Calculated properties

[GGA-PBEsol] AlB2-type magnesium diboride, +1.6% uniaxial strain parallel to [0001]: calculated band-gap energy = 0.00 eV; vs measured: unstrained MgB2 (P6/mmm): band gap 0 eV (a metal, no gap)
[MACE-MPA-0 (machine-learned potential)] intermetallic TaIr₂Al (P4/mmm) (remark: without LO-TO splitting): highest optical phonon frequency at Γ = 308 cm-1
[r²SCAN] intermetallic LiRuAl₂ (Fm3̄m), at the lattice parameters of LiRuGa₂: electronic DOS in a window of about ±0.2 eV centered on the Fermi energy = 0.364 states/eV per atom, Fermi-surface average of v_F = 7.685 10⁵ m/s
[r²SCAN] rutile osmium(IV) oxide, (110)-plane biaxial strain: -3%: cell volume per atom = 10.1 Å³/atom; vs measured: unstrained OsO2 (P42/mnm): volume 10.75 Å³/atom (diffraction)
[GGA-PBEsol] Ni3Cu3Sn2 (P-6m2): cell volume per atom = 13.0 Å³/atom
[AM05] intermetallic FeAg₃ (Pm3̄m) (remark: not the ground state): electronic DOS in a window of about ±0.4 eV centered on the Fermi energy = 1.273 states/eV per atom, spin polarisation of the electronic states near the Fermi level = -79.02 %, maximum local spin moment = 3.088 Bohr magnetons
[PBE0@PBE] rock-salt SrS (Fm-3m), +3.6% biaxial strain in the (001) plane: calculated minimum direct band gap = 4.781 eV; vs measured: unstrained SrS (NaCl structure, Fm-3m): smallest direct gap 4.83 eV (2 K, at X)
[MACE-MPA-0 (machine-learned potential)] cubic BAs (F-43m), +3% uniaxial strain along [111]: cell volume per atom = 14.1 Å³/atom; vs measured: unstrained BAs (F-43m): volume 13.63 Å³/atom (diffraction)